As3GaO12TiTl2 (Cc, #9) | r²SCAN | ΔE_f -1.63 eV atom⁻¹
carbon (C) (Immm, #71) | r²SCAN+rVV10 | ΔE_f 0.43 eV atom⁻¹; vs measured: C (diamond, Fd-3m): formation enthalpy 1.88 kJ/mol (298 K, relative to graphite)
CuMo2O7 (P2/c, #13) | r²SCAN+U | ΔE_f -1.64 eV atom⁻¹
ReS2Se2Tc (P-1, #2) | vdW-DF-cx | ΔE_f -0.53 eV atom⁻¹
AlInS4Zn (Imma, #74) | r²SCAN+rVV10 | ΔE_f -1.00 eV atom⁻¹
As4Sc7Te3 (R-3m, #166) | GGA-PBEsol | ΔE_f -1.41 eV atom⁻¹
O7Sc8 (Fm-3m, #225) | r²SCAN | ΔE_f -2.92 eV atom⁻¹
Co3Mn (P63/mmc, #194) | r²SCAN | ΔE_f 0.08 eV atom⁻¹
Ba3O8Sb2 (R-3m, #166) | r²SCAN | ΔE_f -2.33 eV atom⁻¹
BeTe2Zn (Pna21, #33) | r²SCAN | ΔE_f -0.51 eV atom⁻¹
niobyl phosphate (NbO(PO4)) (P4/nmm, #129) | HSE06 | ΔE_f -2.58 eV atom⁻¹
InSnS2 (R-3m) | GGA-PBEsol | ΔE_f -0.42 eV atom⁻¹
Zn2InPSe2 (P3m1) | r²SCAN+rVV10 | ΔE_f -0.65 eV atom⁻¹
Mg2N2V (P-3m1, #164) | r²SCAN | ΔE_f -0.87 eV atom⁻¹
SrSn3S4 (R3) | r²SCAN+rVV10 | ΔE_f -0.99 eV atom⁻¹
BaNbO3 (R-3m, #166) | r²SCAN+rVV10 | ΔE_f -2.97 eV atom⁻¹
Cu4Se2TeTl (P4/mmm, #123) | r²SCAN | ΔE_f -0.22 eV atom⁻¹
As6Pd20Pm3 (Fm-3m, #225) | r²SCAN | ΔE_f -0.64 eV atom⁻¹
NaRb2S3SbSe (Cm, #8) | r²SCAN+rVV10 | ΔE_f -1.02 eV atom⁻¹
BTaW2 (Pmmn, #59) | r²SCAN | ΔE_f -0.44 eV atom⁻¹
copper(II) telluride (CuTe) (P4/nmm, #129) | r²SCAN+D4 | ΔE_f -0.06 eV atom⁻¹; vs measured: CuTe (Pmmn): formation enthalpy -23.19 kJ/mol (powder, 298 K, high-speed emf)
Be7N6Si (C222, #21) | r²SCAN | ΔE_f -1.15 eV atom⁻¹
KRb2Te3 (Pbam, #55) | r²SCAN+rVV10 | ΔE_f -0.99 eV atom⁻¹
Al6Ba3O16Si2 (C2, #5) | r²SCAN | ΔE_f -3.27 eV atom⁻¹